Zr substituting for Ti in TiPt3 (Cmmm) (under -0.5% of biaxial strain in the (110) plane, 12.5% Zr) was studied in DFT (PBEsol), where its unit-cell edge length a equals 5.485 Å, its unit cell dimension b equals 5.570 Å, its cell parameter along the c axis equals 3.879 Å, its mean dopant-site bond length (CN = 12) equals 2.791 Å and its atomic volume change ΔΩ/Ω0 equals 0.627 %.
Within DFT (PBEsol), Cl replacing O in B4 zinc oxide (1 of 18 replaced) is found to have a unit-cell edge length a of 3.265 Å, a cell parameter along the c axis of 5.296 Å, a mean dopant-site bond length (CN = 4) of 2.389 Å and an atomic volume change ΔΩ/Ω0 of 3.764 %.
Bi4SeTe5 (Pm, No. 6) was studied in PBE+D3(BJ), where its unit-cell edge length a equals 7.515 Å, its unit cell dimension b equals 4.339 Å, its cell parameter along the c axis equals 10.29 Å, its D_calc equals 7.916 g/cm^3, its mean nearest-neighbor separation equals 3.036 Å and its lattice angle β of the conventional cell equals 104.0 deg.
Mo substituting for V in Hf2V2GeSi (P4mm) (1 in 8) was studied in DFT (PBEsol), where its unit-cell edge length a equals 3.648 Å, its cell parameter along the c axis equals 7.170 Å, its mean dopant-site bond length (CN = 8) equals 2.592 Å and its atomic volume change ΔΩ/Ω0 equals 0.618 %.
Within PBE+D3(BJ), PtS2 (P-3m1) is found to have a unit-cell edge length a of 3.579 Å, a cell parameter along the c axis of 4.667 Å, a D_calc of 8.312 g/cm^3, a mean nearest-neighbor separation of 2.392 Å and an average layer-to-layer distance of 4.668 Å. Experiment gives it a = 3.54, c = 5.02 Å (CdI2 type (C6)) and a density of 7.66 g/cm³ (298 K).
HfZrTi2Se8 (P2/m, No. 10) was studied in PBE+D3(BJ), where its unit-cell edge length a equals 6.252 Å, its unit cell dimension b equals 3.609 Å and its cell parameter along the c axis equals 11.88 Å.
Al replacing Cd (next to 4 Se) in Cd4Se3Te (Pmm2, No. 25) (6.25% Al substitution) was studied in r2SCAN meta-GGA, where its unit-cell edge length a equals 4.426 Å, its unit cell dimension b equals 8.821 Å, its cell parameter along the c axis equals 6.191 Å, its mean dopant-site bond length (CN = 4) equals 2.441 Å and its atomic volume change ΔΩ/Ω0 equals -0.579 %.
W substituting for Ta (site 3 of 4) in Ta7TiC8 (Pmmm) (14.3% W) was studied in DFT (PBE), where its unit-cell edge length a equals 3.142 Å, its unit cell dimension b equals 4.455 Å, its cell parameter along the c axis equals 12.59 Å, its mean dopant-site bond length (CN = 6) equals 2.220 Å and its atomic volume change ΔΩ/Ω0 equals -0.880 %.
Within DFT (PBEsol), F replacing O (site 4 of 4) in Bi2Al4O9 (Pbam, No. 55) (1 of 18 replaced) is found to have a unit-cell edge length a of 7.675 Å, a unit cell dimension b of 8.154 Å, a cell parameter along the c axis of 5.739 Å, a mean dopant-site bond length (CN = 2) of 1.868 Å and an atomic volume change ΔΩ/Ω0 of 0.338 %.
Se substituting for P (site 2 of 3) in Al3P2As (C222) (12.5% Se) was studied in DFT (PBEsol), where its unit-cell edge length a equals 5.546 Å, its unit cell dimension b equals 16.53 Å, its cell parameter along the c axis equals 5.603 Å, its mean dopant-site bond length (CN = 4) equals 2.528 Å and its atomic volume change ΔΩ/Ω0 equals 0.491 %.
Sb replacing Se in MnSe (manganese selenide) (C2/m, No. 12) (+2% (11-20) epitaxial strain, dopant fraction 1/18) was studied in DFT (PBEsol), where its unit-cell edge length a equals 6.596 Å, its unit cell dimension b equals 3.698 Å, its cell parameter along the c axis equals 3.813 Å, its mean dopant-site bond length (CN = 6) equals 2.751 Å and its atomic volume change ΔΩ/Ω0 equals 0.111 %.
Within DFT (PBE), Hf replacing W in TaWN2 (Pmm2, No. 25) (+1% biaxial strain in the (010) plane ({11-20} of the parent hexagonal lattice), 25% Hf doping) is found to have a unit-cell edge length a of 2.929 Å, a unit cell dimension b of 2.922 Å, a cell parameter along the c axis of 5.091 Å, a mean dopant-site bond length (CN = 6) of 2.259 Å and an atomic volume change ΔΩ/Ω0 of 1.081 %.
ScInAl2O6 (P-3m1) was studied in DFT (PBEsol), where its unit-cell edge length a equals 3.240 Å and its cell parameter along the c axis equals 11.70 Å.
rock salt cesium chloride was studied in DFT (PBEsol), where its unit-cell edge length a equals 6.890 Å, its D_calc equals 3.420 g/cm^3, its mean nearest-neighbor separation equals 3.445 Å and its min. internuclear distance equals 3.445 Å. As measured, it has a = 7.02 Å (rocksalt) and a density of 3.23 g/cm³ (halite type, high-temperature phase).
Within DFT (PBEsol), HfZr3 (P-6m2, No. 187) is found to have a unit-cell edge length a of 3.180 Å and a cell parameter along the c axis of 10.17 Å.
Bi replacing Ge in Ta2W3Ge2Si8 (Fmm2, No. 42) (25% Bi substitution) was studied in r2SCAN meta-GGA, where its unit-cell edge length a equals 4.652 Å, its unit cell dimension b equals 23.22 Å, its cell parameter along the c axis equals 8.068 Å, its mean dopant-site bond length (CN = 10) equals 2.747 Å and its atomic volume change ΔΩ/Ω0 equals 2.650 %.
Within DFT (PBEsol), Pt replacing Ni in CoNiSi4 (R-3m, No. 166) (1 of 4 replaced) is found to have a unit-cell edge length a of 3.804 Å, a cell parameter along the c axis of 18.70 Å, a mean dopant-site bond length (CN = 8) of 2.442 Å and an atomic volume change ΔΩ/Ω0 of 2.912 %.
HfTaSe4 (P2/m, No. 10) was studied in PBE+D3(BJ), where its unit-cell edge length a equals 6.076 Å, its unit cell dimension b equals 3.560 Å, its cell parameter along the c axis equals 6.194 Å, its D_calc equals 8.369 g/cm^3, its mean nearest-neighbor separation equals 2.613 Å and its lattice angle β of the conventional cell equals 90.06 deg.
Pb2ZrSnO6 (Pmm2, No. 25) was studied in DFT (PBEsol), where its unit-cell edge length a equals 4.109 Å, its unit cell dimension b equals 8.174 Å, its cell parameter along the c axis equals 4.193 Å, its D_calc equals 8.494 g/cm^3, its mean nearest-neighbor separation equals 2.129 Å and its mean interatomic distance between zirconium and its 6 nearest neighbouring atoms equals 2.086 Å.
Within r2SCAN meta-GGA, O substituting for N (site 4 of 4) in YSc6N7 (R-3m) (14.3% O) is found to have a unit-cell edge length a of 3.225 Å, a cell parameter along the c axis of 55.31 Å, a mean dopant-site bond length (CN = 6) of 2.312 Å and an atomic volume change ΔΩ/Ω0 of -0.410 %.
Within DFT (PBEsol), Ga replacing W in WN (tungsten mononitride) (P6_3mc, No. 186) (1 of 18 replaced) is found to have a unit-cell edge length a of 2.907 Å, a cell parameter along the c axis of 6.338 Å, a mean dopant-site bond length (CN = 4) of 2.060 Å and an atomic volume change ΔΩ/Ω0 of 0.418 %.
Within rev-vdW-DF2, vanadium replacing Ta in TaWS4 (P-6m2, No. 187) (1 of 4 replaced) is found to have a unit-cell edge length a of 3.227 Å, a cell parameter along the c axis of 12.24 Å, a mean dopant-site bond length (CN = 6) of 2.387 Å and an atomic volume change ΔΩ/Ω0 of -1.352 %.
Within DFT (PBEsol), PdNiGe2 (Pmn2_1, No. 31) is found to have a unit-cell edge length a of 3.514 Å, a unit cell dimension b of 5.538 Å, a cell parameter along the c axis of 5.982 Å, a D_calc of 8.854 g/cm^3, a mean nearest-neighbor separation of 2.406 Å and a min. internuclear distance of 2.397 Å.
P replacing S (site 3 of 6) in Cd2HgS3 (P3m1, No. 156) (1 of 18 replaced) was studied in DFT (PBEsol), where its unit-cell edge length a equals 4.133 Å, its cell parameter along the c axis equals 20.30 Å, its mean dopant-site bond length (CN = 4) equals 2.469 Å and its atomic volume change ΔΩ/Ω0 equals -0.067 %.
Within DFT-LDA, Mn3S2Se (Immm, No. 71) is found to have a unit-cell edge length a of 3.463 Å, a unit cell dimension b of 4.908 Å, a cell parameter along the c axis of 10.41 Å, a D_calc of 5.781 g/cm^3, a mean nearest-neighbor separation of 2.391 Å and a min. internuclear distance of 2.366 Å.
tetragonal TlInTe2 (I4/mcm) was studied in DFT (PBE), where its unit-cell edge length a equals 8.713 Å, its cell parameter along the c axis equals 7.315 Å, its D_calc equals 6.870 g/cm^3, its mean nearest-neighbor separation equals 3.060 Å and its mean interatomic distance between indium and its 4 nearest neighbouring atoms equals 2.861 Å. In experiments on it, a = 8.478, c = 7.186 Å (diffraction).
Within DFT (PBEsol), Ga replacing Mg (site 1 of 3) in wadsleyite (magnesium orthosilicate) (1 of 8 replaced) is found to have a unit-cell edge length a of 5.774 Å, a unit cell dimension b of 11.50 Å, a cell parameter along the c axis of 8.337 Å, a mean dopant-site bond length (CN = 6) of 2.151 Å and an atomic volume change ΔΩ/Ω0 of 2.371 %.
Within DFT (PBE), AgInNI (C2, No. 5) is found to have a unit-cell edge length a of 7.904 Å, a unit cell dimension b of 12.86 Å, a cell parameter along the c axis of 5.534 Å, a D_calc of 6.010 g/cm^3, a mean nearest-neighbor separation of 2.347 Å and a mean interatomic distance between silver and its 2 nearest neighbouring atoms of 2.181 Å.
Mg replacing Fe in calcite-type iron borate (1 of 8 replaced) was studied in DFT (PBEsol), where its unit-cell edge length a equals 4.607 Å, its cell parameter along the c axis equals 14.33 Å, its mean dopant-site bond length (CN = 6) equals 2.086 Å and its atomic volume change ΔΩ/Ω0 equals -0.136 %.
Within DFT (PBE), AlN (aluminum nitride) (F-43m, No. 216) is found to have a unit-cell edge length a of 4.406 Å, a D_calc of 3.182 g/cm^3, a mean nearest-neighbor separation of 1.908 Å and a min. internuclear distance of 1.908 Å. As measured, AlN (F-43m) has a = 4.36 Å (zincblende). As measured, AlN (hexagonal, P63mc) has a density of 3.2 g/cm³.
LuH3O3 (P63) was studied in DFT (PBEsol), where its unit-cell edge length a equals 6.150 Å and its cell parameter along the c axis equals 3.420 Å.
C replacing N (site 5 of 6) in GaAlN2 (P3m1, No. 156) (5.56% C substitution) was studied in DFT (PBE), where its unit-cell edge length a equals 3.183 Å, its cell parameter along the c axis equals 15.47 Å, its mean dopant-site bond length (CN = 4) equals 1.972 Å and its atomic volume change ΔΩ/Ω0 equals 1.025 %.